Calculated properties

PtTeSe$_{4}$ [P-1, triclinic]
functional: optB88-vdW
density of states within about 0.4 eV of the Fermi level: 0.392 states/eV per atom

YNiAl3 [Pnma], (010) surface, 6.0 Å film
functional: DFT (r2SCAN)
density of states within about 0.2 eV of the Fermi level: 0.611 states/eV per atom

CoMgAs [Pnma, orthorhombic], (1 1 0) surface, d$_{slab}$ = 8.4 Å
functional: DFT (r2SCAN)
remark: doubtful
work function: 3.91 eV

Cu$_{2}$Ca$_{3}$ [P4/mbm, tetragonal], yttrium at the calcium position (6-fold site), 1 of 18 replaced
functional: HISS
density of states within about 0.4 eV of the Fermi level: 0.560 states/eV per atom

Cs2AgAuCl2Br4 [I4/mmm], (100) surface, 11.3 Å film
functional: hybrid DFT (HSE06)
ionization energy: 6.87 eV

Ni$_{2}$U [P6$_{3}$/mmc, hexagonal], (10-10) surface, d$_{slab}$ = 8.4 Å
functional: DFT (PBEsol)
mean distance to the nearest neighbour: 2.503 Å
distance between the film's outermost nuclei: 6.987 Å
shortest distance between two atoms: 2.365 Å

PbCdP$_{2}$ [I-42d, tetragonal]
functional: PET-MAD-S 1.6+D3(BJ) (machine-learned potential)
elastic constant C44: 31.88 GPa
highest zone-centre vibration of the computed cell: 308.1 cm⁻¹
Poisson's ratio (Hill average): 0.331
longitudinal speed of sound in a polycrystal: 3.863 km/s
transverse speed of sound in a polycrystal: 1.940 km/s
elastic Debye temperature: 217.0 K

Al$_{18}$Ni$_{3}$Ti$_{2}$Ta [C2, monoclinic]
functional: DFT (r2SCAN)
density: 4.382 g/cm³
mean distance to the nearest neighbour: 2.665 Å
lattice constant a: 8.839 Å
lattice constant b: 11.75 Å
lattice constant c: 7.567 Å
β of the conventional cell: 115.2 °

Al$_{5}$Rh$_{4}$Ti [P4/mmm, tetragonal]
functional: DFT (r2SCAN)
lattice constant a: 2.957 Å
lattice constant c: 15.78 Å

Ge$_{4}$STe$_{3}$ [Cm, monoclinic], iodine at the tellurium position (site 1 of 4), 1 of 12 replaced
functional: DFT (r2SCAN)
lattice constant a: 23.93 Å
lattice constant b: 8.179 Å
lattice constant c: 4.381 Å
mean distance from the doped site to its 6 nearest neighbours: 3.260 Å
change in volume per atom: 0.053 %

Ca$_{2}$BaBr$_{6}$ [P-31m, trigonal], (11-20) surface, d$_{slab}$ = 3.7 Å
functional: r2SCAN+D3(BJ)+SOC
ionization energy: 6.98 eV

Al$_{2}$Pd$_{8}$Sb [C2/m, monoclinic]
functional: BEEF-vdW
calculated band gap: 0.00 eV

hexagonal mercury(II) oxide
functional: HSE06+D3
calculated widest gap near the Fermi level: 2.688 eV
calculated gap between filled and empty levels: 2.688 eV
observed: HgO (Pnma): band gap 1.9 eV (powder)

Al$_{2}$Sm$_{2}$SrO$_{7}$ [I4/mmm, tetragonal]
functional: vdW-DF2
largest spin moment on one atom: 4.995 μB

ZrTiSn, (001) film, about 8 Å thick (on the ordered crystal's own axes), with Si for the outermost Sn
functional: MS-B86bl
work function: 3.22 eV

D03 trimanganese silicide
functional: PBEsol+DMFT
largest lasting moment of a d shell in the paramagnet: 2.225 μB
largest instantaneous moment of a d shell: 2.699 μB